## cubic TaRu2Ag (Fm-3m), at 20 GPa
DFT-PBEsol results
V/N: 14 Å^3/atom

## HfZr3O8 (Amm2), +2.25% uniaxial strain along [010]
DFT-PBE results
V/N: 12 Å^3/atom

## cubic TiN (Fm-3m), at the lattice parameters of HfN
revPBE results
density of electronic states g(E) within roughly 0.2 eV on either side of the Fermi level: 0.549 states/eV per atom
avg. Fermi velocity vF: 5.745 10⁵ m/s

## delafossite CuTaN2 (R-3m), -1% uniaxial strain along [1-100]
DFT (r2SCAN) results
mh* (harmonic average over directions): 0.349 mₑ
strain energy per atom: 1.438 meV atom⁻¹
σ_uniaxial (tensile > 0): -3.465 GPa

## Pt4Ni4Ge3Si5 (Pm)
DFT-PBEsol results
heat of formation: -0.6 eV/atom

## trigonal Mo2WS9 (P-3m1)
DFT-PBEsol results
calculated band gap: 0.0 eV

## tetragonal Sr5OSe4 (I4/mmm)
DFT-PBEsol results
mass per unit volume: 4.625 g/cc
average nearest-neighbor distance ⟨dNN⟩: 2.858 angstrom
cell parameter a: 4.306 angstrom
length of lattice vector c: 29.81 angstrom
Sr-site bond distance averaged over the first neighbor shell: 2.992 angstrom

## tetragonal CaCdSn2 (P4/mmm), (001) plane strained biaxially by +2.4%
PET-OMat-S (machine-learned potential) results
strain energy per atom: 6.337 meV atom⁻¹
⟨σ∥⟩ (tension positive): 1.464 GPa

## cubic CuAlCr4S8 (F-43m)
vdW-DF-cx results
largest single-site spin moment (m_max): 3.024 μB
measured: ordered moment 2.2 μB (for Cr, 2 K, powder neutron diffraction)

## rhombohedral Sn3SiO8 (R-3)
DFT-PBEsol results
mh* (harmonic average over directions): 2.861 mₑ

## LuAuSn (F-43m)
PET-OMAD-S (machine-learned potential) results
bulk elastic modulus: 91 GPa

## hcp Zr, (0001) plane strained biaxially by -3.6%
PET-MAD-S 1.6 (machine-learned potential) results
V/N: 23 Å^3/atom
measured: unstrained Zr (P63/mmc): volume 23.28 Å³/atom (diffraction)

## rutile TiO2, uniaxial [001] strain of +2%, laterally clamped
GFN1-xTB (tight binding) results
strain energy per atom: 3.449 meV atom⁻¹
σ_uniaxial (tensile > 0): 5.792 GPa

## monoclinic P2TaNbO8 (Pm)
revTPSS results
remark: doubtful: it includes the strain energy of another functional's geometry
heat of formation: -1.9 eV/atom

## monoclinic Cr2As2O7 (C2/m)
PBE+U results
V/N: 14 Å^3/atom

## ZrMoSi4 (F222)
DFT-PBEsol results
density of electronic states g(E) within roughly 0.2 eV on either side of the Fermi level: 0.332 states/eV per atom

## orthorhombic Ge2Si (Imm2), at 2 GPa
GFN1-xTB (tight binding) results
remark: without LO-TO splitting
ω_max(Γ): 340 cm-1

## Sn4AsF4Cl (Cm), at 3 GPa
hybrid DFT (HSE06) results
remark: doubtful: the step to a band edge, which was taken from another method's bands, may not hold here
calculated direct band gap: 0.595 eV

## tetragonal GeGa2Te4 (I-4m2)
PET-OMat-S (machine-learned potential) results
V/N: 29 Å^3/atom

## tetragonal V5SiBi2 (I4/mcm)
DFT-PBE results
largest single-site spin moment (m_max): 0.000 μB

## tetragonal NaGaZr2O6 (P4/mmm)
DFT-PBEsol results
density of electronic states g(E) within roughly 0.2 eV on either side of the Fermi level: 0.494 states/eV per atom

## tetragonal NbTaC2 (P4/mmm), at the lattice parameters of ZrTaC2
DFT-PBEsol results
calculated band gap: 0.0 eV

## GeSSe, sheet
DFT (r2SCAN) results
remark: doubtful
ionization potential (IP): 6.3 eV

## ScSi2TaO8 (I-4m2)
SevenNet-l3i5 (machine-learned potential) results
remark: without LO-TO splitting
ω_max(Γ): 1008 cm-1

## cubic Sr2FeI6 (Fm-3m), at 4 GPa
DFT (LDA) results
V/N: 29 Å^3/atom

## SrCaRu2O6 (Imm2), +1% uniaxial strain along [100]
DFT-PBEsol results
magnetization M: 0.3 μB per atom

## orthorhombic InNaS (Pma2)
rVV10 results
calculated band gap: 0.0 eV

## zincblende ZnS (F-43m)
DFT-PBEsol results
arithmetic mean of the Voigt and Reuss shear moduli: 34.95 GPa
Hill-averaged Young's modulus: 91.37 GPa
energy per atom referenced to form 1 in space group P63mc: -0.88 meV atom⁻¹
measured: shear modulus 32.3 GPa (sphalerite, isotropic polycrystal average), Young's modulus 87.6 GPa

## WVSi2 (Pmm2), +3.6% biaxial strain in the (010) plane
r2SCAN+rVV10 results
V/N: 14 Å^3/atom

## trigonal Mo2STe3 (P3m1), P3m1 configuration, 14% heteroatomic pairs
rev-vdW-DF2 results
energy per atom referenced to the P3m1-ordered phase with 22% unlike pairs: -0.001 meV atom⁻¹

## zincblende SiSn
DFT (LDA) results
remark: doubtful: it includes the strain energy of another functional's geometry
heat of formation: 0.1 eV/atom

## trigonal AlGa3N4 (P3m1)
PET-OMat-S (machine-learned potential) results
heat of formation: -0.8 eV/atom